Calculated properties

InGa4N5 (I-4) / HSE / computed band gap 2.35 eV [experiment: InGa4N5 (alloy, P63mc): band gap = 2.66 eV (film, 45 nm, band-edge photoluminescence peak)]
V4IBr7 (P3m1) / HSE06+D3(BJ) (remark: not the ground state) / computed band gap 3.77 eV
Ni5CoFe2 (P2/m) / r²SCAN / computed band gap 0.00 eV
ordered LiZnAs0.5P0.5 (Cm) / DD-r²SCANH / computed band gap 1.83 eV
ordered Ga0.5Al0.5N (Pmmn), under +1.5% shear between [010] and [001] / DD-RSH-CAM / computed band gap 4.07 eV
Ag2Si (R-3m) / HSE / computed band gap 0.00 eV
TaNbTe2 (P-62m) / HSE / computed band gap 0.00 eV
Ba2HgS2Br2 (C2/m) / mBEEF / computed band gap 3.49 eV
AuInS2 (Pmn21), on the lattice of AgInS2 / HSE / computed band gap 0.00 eV
BeZn3Te4 (I-42m) / HSE / computed band gap 2.73 eV
MgZn3S4 (P3m1) / GW (G0W0 from r²SCAN) / computed band gap 3.82 eV [experiment: Zn0.75Mg0.25S (alloy, P63mc): band gap = 3.95 eV (film, 300 K, optical transmission)]
Sc2PdAuAg2 (Amm2) / DFT-LDA / computed band gap 0.00 eV
LuLiC2O6 (R-3), +2.4% uniaxial deformation along [0001], cell otherwise fixed / DFT-LDA / computed band gap 4.35 eV
YZnPO (R-3m) / HSE / computed band gap 2.07 eV
alpha-SnS, under uniaxial strain of +1% in the [001] direction / GGA-PBEsol (remark: doubtful: it relaxed to a cell whose proportions differ from the given one's by over 8%) / computed band gap 0.56 eV [experiment: unstrained SnS (orthorhombic (GeS-type, Pnma)): band gap = 1.09 eV (single crystal, 300 K, optical absorption)]
SnTiO4 (I41md) / HSE / computed band gap 3.43 eV
Ag3AuS2 (R32) / DFT-LDA / computed band gap 1.00 eV
NbHfC2 (R-3m), (11-20)-plane biaxial strain: +3% / HSE / computed band gap 0.00 eV
Lu2O2Se (P-3m1) / HSE / computed band gap 3.03 eV
wurtzite GaN (P63mc), under uniaxial strain of -2.4% in the [1-100] direction / N12-SX / computed band gap 3.40 eV [experiment: unstrained GaN (wurtzite, P63mc): band gap = 3.4 eV (at Γ)]
MgCN2 (Pnma), external pressure of 6 GPa / r²SCAN / computed band gap 4.91 eV
ZnWNb6 (I4/mmm) / WC / computed band gap 0.00 eV
Al2AgCuBr8 (C2) / DD-RSH-CAM / computed band gap 6.22 eV
NiLaGe (P4/nmm) / GGA-PBEsol / computed band gap 0.00 eV
BiCd3ClI2 (Pm) / r²SCAN+D4+SOC / computed band gap 0.35 eV
ordered Zn2PbSe2Te0.5S0.5 (Cm) / HSE / computed band gap 2.00 eV
Bi3Mg4K2Cs2Sb (I4mm) / r²SCANh / computed band gap 1.34 eV
Ga2AuAgBa (Imm2) / GGA-PBEsol / computed band gap 0.00 eV
MgCdO2 (R-3m) / HSE / computed band gap 2.90 eV
Ru3Nb2Sc (P4/mmm) / r²SCAN / computed band gap 0.00 eV
zincblende Si0.5Ge0.5, +2% biaxial (110) strain at constant perpendicular cell length / TASK / computed band gap 1.04 eV [experiment: Si0.5Ge0.5 (alloy, amorphous): optical gap = 1.43 eV (film, hydrogenated a-Si,Ge:H, about 50 at.% Ge, magnetron sputtered, Tauc plot)]
La2SeSHF (P3m1), superlattice with 1/1 periodicity / GGA-PBEsol / computed band gap 1.71 eV